Computed values

In experiments on Bi2Se3 (R-3m), the bulk modulus is 32.9 GPa (powder, equation-of-state fit). rhombohedral Bi2Se3 in R-3m was studied in vdW-DF-cx, where its bulk elastic modulus equals 38 GPa.
orthorhombic BeSiN2 in Pna21 was studied in GGA-PBE, where its bulk elastic modulus equals 220 GPa.
In experiments on H2MgO2 (P-3m1), the bulk modulus is 42 GPa (brucite). Within r2SCAN+D4, Reuss's bound, as under hydrostatic pressure, brucite H$_{2}$MgO$_{2}$ in P-3m1 is found to have a bulk elastic modulus of 52 GPa.
In experiments on Pt (Fm-3m), the bulk modulus is 275.3 GPa. Within vdW-DF-cx, Pt is found to have a bulk elastic modulus of 282 GPa.
alpha-AsGaO$_{4}$ was studied in optB86b-vdW, Reuss's bound, as under hydrostatic pressure, where its bulk elastic modulus equals 36 GPa.
Within HSEsol, Cl$_{4}$CuRb$_{2}$ in Cmce is found to have a bulk elastic modulus of 18 GPa.
In experiments on CInTi2 (P63/mmc), the bulk modulus is 148 GPa (MAX phase). Within vdW-DF3-opt2, CInTi$_{2}$ MAX phase is found to have a bulk elastic modulus of 136 GPa.
When FeO3Si (Pbca) is measured, the bulk modulus is 100 GPa (orthoferrosilite). Within HSE, FeO$_{3}$Si in Pbca is found to have a bulk elastic modulus of 75 GPa.
Measurements on CdF2 (Fm-3m) find a bulk modulus of 105.4 GPa (fluorite, 295 K, adiabatic, ultrasonic pulse). fluorite CdF2 in Fm-3m was studied in PBE0, where its bulk elastic modulus equals 105 GPa.
Experiment gives KZnF3 (Pm-3m) a bulk modulus of 80 GPa (adiabatic). Within r²SCAN, perovskite potassium trifluorozincate in Pm-3m is found to have a bulk elastic modulus of 84 GPa.
Experiment gives CMgO3 (R-3c) a bulk modulus of 111 GPa (calcite-type rhombohedral, single crystal, single-crystal XRD under pressure). Within BEEF-vdW, Reuss's bound, as under hydrostatic pressure, magnesite (CMgO$_{3}$) in R-3c is found to have a bulk elastic modulus of 96 GPa.
As measured, Cl3CsPb (Pm-3m) has a bulk modulus of 20.5 GPa (cubic perovskite, single crystal, 323 K, adiabatic, Hill average from single-crystal elastic constants, ultrasonic pulse). Within PBE+D3, cubic Cl$_{3}$CsPb is found to have a bulk elastic modulus of 24 GPa.
In experiments on Lu2O3 (Ia-3), the bulk modulus is 161 GPa (powder, sonic resonance). Lu$_{2}$O$_{3}$ in Ia-3 was studied in HSE, where its bulk elastic modulus equals 159 GPa.
When HfN (Fm-3m) is measured, the bulk modulus is 260 GPa. Within HSE, rock-salt HfN in Fm-3m is found to have a bulk elastic modulus of 288 GPa.
When AlN (P63mc) is measured, the bulk modulus is 210 GPa (wurtzite, derived from measured elastic constants). Within BLYP, AlN is found to have a bulk elastic modulus of 186 GPa.
When BrCu (F-43m) is measured, the bulk modulus is 38.7 GPa. Within r2SCAN+rVV10, gamma-BrCu is found to have a bulk elastic modulus of 53 GPa.